Calculated properties

Al2TeS2 (Cc) by r2SCAN meta-GGA -> mean atomic volume 25.3 A^3/atom
Ca3Mn3N5 (P-1) by r2SCAN meta-GGA -> mean atomic volume 13.4 A^3/atom
Nb2C (Pnma) by r2SCAN meta-GGA -> mean atomic volume 14.1 A^3/atom
KSrCl3 (R-3) by r²SCAN+rVV10 -> mean atomic volume 32.9 A^3/atom
Hf2ZrN4 (Pnma) by r²SCAN+rVV10 -> mean atomic volume 11.5 A^3/atom
Ti5Ni3 (P4/mmm) by r²SCAN+rVV10 -> mean atomic volume 14.1 A^3/atom
rutile CrO2 (P42/mnm) by r2SCAN meta-GGA -> mean atomic volume 9.4 A^3/atom [experiment: volume = 9.50 Å³/atom (diffraction)]
CaIr2Ge2 (I4/mmm) by r2SCAN meta-GGA -> mean atomic volume 17.9 A^3/atom
CrGeSbO6 (P-421m) by r²SCAN+U -> mean atomic volume 10.4 A^3/atom
Zr5Co4Ni (P4/mmm) by r2SCAN meta-GGA -> mean atomic volume 16.5 A^3/atom
CaIn2As2 (P63/mmc) by r²SCAN+rVV10 -> mean atomic volume 26.4 A^3/atom
NiSb2O4 (P42/mbc) by r²SCAN+U -> mean atomic volume 15.1 A^3/atom [experiment: volume = 14.79 Å³/atom (diffraction)]
AlTaO4 (aluminum orthotantalate) (Pbcn) by r2SCAN meta-GGA -> mean atomic volume 10.0 A^3/atom [experiment: volume = 10.06 Å³/atom (diffraction)]
Ni4GeB (C2/c) by r2SCAN meta-GGA -> mean atomic volume 10.3 A^3/atom
NaRhCd3 (Cmmm) by r2SCAN meta-GGA -> mean atomic volume 23.2 A^3/atom
calcite-type strontium carbonate by r2SCAN meta-GGA -> mean atomic volume 14.4 A^3/atom [experiment: SrCO3 (Pnma): volume = 12.84 Å³/atom (diffraction)]
IrCu3 (Pnma) by r2SCAN meta-GGA -> mean atomic volume 12.3 A^3/atom
Li2MgSi (P-43m) by r2SCAN meta-GGA -> mean atomic volume 15.9 A^3/atom
ZrAuIn (F-43m) by r2SCAN meta-GGA -> mean atomic volume 22.5 A^3/atom
Cs2GeBr6 (Fm-3m) by r²SCAN+rVV10 -> mean atomic volume 33.3 A^3/atom
SrCu2In2 (C2/m) by r2SCAN meta-GGA -> mean atomic volume 22.6 A^3/atom
PbTi2O6 (C2/m) by r2SCAN meta-GGA -> mean atomic volume 12.1 A^3/atom
Hf2ZnB2 (P-6m2) by r2SCAN meta-GGA -> mean atomic volume 13.8 A^3/atom
Cu3AsO4 (P-3m1) by r2SCAN meta-GGA -> mean atomic volume 12.3 A^3/atom
Ni4InSb12 (Im-3) by r2SCAN meta-GGA -> mean atomic volume 23.3 A^3/atom
chalcopyrite magnesium silicon nitride (I-42d) by r2SCAN meta-GGA -> mean atomic volume 10.6 A^3/atom
HfFe6Ga6 (Immm) by r2SCAN meta-GGA -> mean atomic volume 13.8 A^3/atom
Y3GaN2 (P63/mmc) by r2SCAN meta-GGA -> mean atomic volume 18.0 A^3/atom
InSbTe3 (R3m) by r²SCAN+rVV10 -> mean atomic volume 32.3 A^3/atom
Cu2ZnSiSe2S2 (C2) by r2SCAN meta-GGA -> mean atomic volume 19.4 A^3/atom
Bi2Au4O5 (Pnna) by r2SCAN meta-GGA -> mean atomic volume 16.9 A^3/atom
double perovskite barium nickel tungstate by r²SCAN+U -> mean atomic volume 13.2 A^3/atom [experiment: volume = 13.11 Å³/atom (diffraction)]